berndtite (SnS$_2$) (space group P-3m1) (+1.5% [11-20]/[1-100] shear strain) was studied in PBE0, where its computed minimum direct energy gap equals 3.166 eV. Experiment gives unstrained SnS2 (P-3m1) a smallest direct gap of 2.88 eV (optical measurement). gold tungsten sulfide (Au$_2$WS$_4$) (space group P-42m) was studied in PBE0@PBE, where its computed E$_{gap}$ equals 1.97 eV. Within DFT-LDA, B$_3$N$_2$P (space group Imm2) (+0.8% strain applied along the [100] axis) is found to have a conduction-band effective mass of 0.30 m₀. Within DFT (PBEsol), zinc tungsten oxide (ZnWO$_4$) (space group F-43m) (using the ZnTeO$_4$ cell parameters) is found to have an average nearest-neighbor distance ⟨d$_{NN}$⟩ of 1.809 angstrom and a mean distance between the tungsten site and the 4 closest atoms of 1.785 angstrom. wurtzite GaSb was studied in DFT (PBE), where its C$_{44}$ equals 23.17 GPa, its isotropic Poisson ratio (VRH) equals 0.242, its theoretical Vickers hardness (H$_v$, empirical model) equals 4.223 GPa, its speed of sound (longitudinal, polycrystalline) equals 3.937 km s⁻¹, its transverse sound velocity v$_t$ of the polycrystalline aggregate equals 2.297 km s⁻¹ and its elastic-constant Debye temperature T$_D$ equals 244.1 K. Measurements on GaSb (F-43m) find a Knoop hardness of 450 kgf/mm² (25 g load, orientation-dependent), a longitudinal speed of sound of 4.3 km/s and a transverse speed of sound of 2.52 km/s. Measurements on GaSb (zincblende, F-43m) find a Poisson's ratio of 0.31 and a Debye temperature of 269 K (calorimetric, low-temperature limit). Within DFT-LDA, intermetallic Mg$_2$Cu (space group P6$_2$22) (remark: doubtful: it includes the strain energy of another functional's geometry) is found to have a heat of formation of -0.09 eV atom⁻¹. As measured, Mg2Cu (Fddd) has a formation enthalpy of -29.41 kJ/mol (calorimetry). Within DFT (PBE), intermetallic Mo$_3$Ni (space group Pm-3m) (using the Fe$_3$Ni cell parameters) is found to have a mean Fermi velocity ⟨v$_F$⟩ of 7.826 10⁵ m/s and a maximum local spin moment of 0.000 μ_B. Within DFT (PBEsol), intermetallic NbRu (space group R-3m) is found to have an average DOS within approximately ±0.2 eV of the Fermi level of 1.240 states/eV per atom, a mean Fermi velocity ⟨v$_F$⟩ of 4.332 10⁵ m/s and a total energy with respect to the CsCl structure type of 224.5 meV/atom. Within revPBE, ScInSiGeO$_7$ (space group P1) (under biaxial strain of +2.4% in the (001) plane) (remark: doubtful) is found to have a direction-averaged hole mass m$_h$ (harmonic mean) of 2.304 m₀. Ti4CN3 (space group Cmmm) was studied in DFT (PBEsol), where its heat of formation equals -1.71 eV atom⁻¹. Li2AuIn (space group F-43m) (at 5 GPa) was studied in DFT (PBE) (remark: without LO-TO splitting), where its highest optical phonon frequency at Γ equals 404 cm-1. ordered Cd$_{0.5}$Zn$_{0.5}$Se$_{0.5}$Te$_{0.5}$ (space group Pmm2) (under biaxial strain of -1.6% in the (100) plane) was studied in DFT (PBE) (remark: without LO-TO splitting), where its highest optical phonon frequency at Γ equals 180 cm-1. InGaAl2N4 (space group P-6m2) (at 6 GPa) was studied in r²SCAN+D3(BJ)-ATM+SOC, where its conduction-band effective mass equals 0.21 m₀. HfSnO4 (space group Cmmm) (+1% biaxial strain in the (001) plane) was studied in DFT (PBEsol), where its wavenumber of the lowest-lying optical phonon at the Brillouin zone centre (negative if imaginary) equals 119.9 cm-1, its average high-frequency dielectric constant equals 4.537 and its directionally averaged long-wavelength refractive index equals 2.130. vanadium niobium nitride (VNbN) (space group P3m1) was studied in DFT (PBE), where its heat of formation equals -0.84 eV atom⁻¹. Within PBE+D3(BJ), W2MoS5Se (space group Cm) (+2% uniaxial strain along [010], other dimensions held) is found to have a computed minimum direct energy gap of 1.300 eV. Within DFT (PBE), indium gallium aluminum arsenide (InGaAlAs$_3$) (space group Imm2) is found to have a heat of formation of -0.34 eV atom⁻¹. intermetallic PdNi$_3$ (space group R-3m) was studied in MACE-MPA-0 (machine-learned potential), where its V/N equals 12.2 Å^3/atom. ordered GaP$_{0.5}$Sb$_{0.5}$ (space group P3m1) (+2% (0001) biaxial strain, out-of-plane dimension fixed) was studied in PBE+D3, where its average DOS within approximately ±0.2 eV of the Fermi level equals 0.062 states/eV per atom. AlGa2P3 (space group I-4m2) (+2% biaxial strain in the (001) plane) was studied in HSE06@PBE, where its computed minimum direct energy gap equals 2.176 eV. vanadium nitride (VN) (space group P6$_3$mc) was studied in DFT (PBEsol) (remark: doubtful), where its heat of formation equals -0.97 eV atom⁻¹. Measurements on VN (Fm-3m) find a formation enthalpy of -52 kcal/mol, or -1.13 eV/atom (298 K). Within DFT (PBEsol), HfMoS5 (space group I4mm) is found to have a heat of formation of -0.45 eV atom⁻¹. Within PBE+D3(BJ), zinc sulfide (ZnS) (space group P6$_3$/mmc) (starting model isostructural with NiAs) is found to have a relative energy E$_{rel}$ (reference: P63/mmc structure) of 11.28 meV/atom. intermetallic AlMoCo$_4$ (space group F-43m) was studied in EAM (force field), where its compression modulus equals 143 GPa. Within DFT (PBE), intermetallic Ca$_2$PtZn (space group Amm2) is found to have a V/N of 24.9 Å^3/atom. MgZn7Te8 (space group Pm) was studied in optB88-vdW, where its computed minimum direct energy gap equals 1.263 eV. A two-dimensional (2D) nanosheet of platinum sulfide (PtS$_2$) (biaxial in-plane strain ε = +2.4%) was studied in PET-MAD-S 1.6+D3(BJ) (machine-learned potential), where its E$_{strain}$ equals 13.52 meV/atom and its mean in-plane stress (σ$_{xx}$ + σ$_{yy}$)/2 (negative in compression) equals 2.465 N/m. InGaNSb (space group P3m1) (under biaxial strain of -3% in the (0001) plane) was studied in LAK, where its average DOS within approximately ±0.2 eV of the Fermi level equals 0.218 states/eV per atom. Within DFT (PBEsol), lithium scandium zinc germanide (LiScZn$_4$Ge$_4$) (space group P4mm) is found to have a heat of formation of -0.14 eV atom⁻¹. InBN$_2$ (space group P-4m2) was studied in revPBE, where its V/N equals 10.4 Å^3/atom. Within SevenNet-0 (machine-learned potential), ordered Cd$_{0.25}$Zn$_{0.75}$Se (space group Pmm2) is found to have a V/N of 25.1 Å^3/atom. NiZnInBi (space group P3m1) (+1% biaxial strain in the (0001) plane) was studied in DFT (PBEsol), where its computed E$_{gap}$ equals 0.00 eV.